First-principles data

- 2H-cuprous aluminate (space group #194), +2.4% axial strain along [11-20] at fixed cross-section: rigid-ion Morse (force field) strain energy 4.758 meV atom⁻¹, σ (uniaxial, tension positive) 6.265 GPa
- tetragonal ordered Ba3Mg0.5Hg0.5 (space group #139): DFT (r2SCAN) E_f -0.15 eV/atom
- trigonal SnHgS2 (space group #156): PET-OMat-S (machine-learned potential) E_f -0.28 eV/atom
- gamma-TeO2 (space group P212121), +2.25% shear strain between [010] and [100]: optB88-vdW direction-averaged hole mass mh (harmonic mean) 4.063 m0
- thortveitite-type manganese pyrovanadate, (001) biaxial strain, ε = -0.8%: hybrid DFT (HSE06) largest single-site spin moment (m_max) 4.373 μ_B, strain energy 0.566 meV atom⁻¹, mean in-plane stress σ∥ (positive = tensile) -0.846 GPa; vs experiment: unstrained Mn2V2O7 (alpha, triclinic, P-1): ordered moment = 5.19 μB (single crystal, for Mn, 4 K, single-crystal neutron diffraction refinement)
- tetragonal PdNiInSn (space group #99), -3.6% axial strain along [001] at fixed cross-section: DFT (r2SCAN) mean nearest-neighbour distance 2.566 Å, shortest bond length from Pd to its first coordination sphere 2.544 Å, maximum distance from Pd to its first-shell neighbors 3.027 Å
- trigonal Mg2Hg4SSe5 (space group #156), (0001) biaxial strain, ε = -1%: hybrid DFT (HSE06) calculated smallest valence-to-conduction band gap at the same k-point 0.445 eV
- tetragonal ordered RuCo4In2.5Ga0.5 (space group #139): SevenNet-0 (machine-learned potential) E_f 0.12 eV/atom
- C4H3As3 (space group Pc): DFT (LDA) average electron effective mass 1.75 m0
- rhombohedral Fe2OsB3 (space group #155): PET-OMat-S (machine-learned potential) average volume per atom 9.0 Å³/atom
- trigonal ordered W0.25Mo0.75S0.5Se1.5 (space group #156): HLE17 strong-absorption onset (α = 10 μm⁻¹) 1.609 eV, power reflection coefficient at 589 nm 46.55 %, refractive index at 589 nm 4.885, extinction coefficient k at 589 nm 1.388, refractive index at 193 nm 1.296, extinction coefficient k at 193 nm 2.029
- orthorhombic ordered Zn0.25Cd0.75Se0.25Te0.75 (space group #38): hybrid DFT (HSE06) calculated smallest valence-to-conduction band gap at the same k-point 1.470 eV, direction-averaged hole mass mh (harmonic mean) 0.246 m0
- CuAu-ordered In0.5Ga0.5Sb: LAK average volume per atom 34.1 Å³/atom
- tetragonal HfCuIr2Co2Al2 (space group #115): DFT-PBEsol average volume per atom 13.2 Å³/atom
- Ba3SrNi4O8 (space group Imm2), +0.5% uniaxial strain along [001]: DFT-PBEsol (remark: doubtful: the gap is so narrow that the bands may be inverted) average electron effective mass 1.95 m0
- tetragonal MgCo2AsP (space group #107): LDA+SOC DOS near EF (about ±0.2 eV) 0.634 states/eV per atom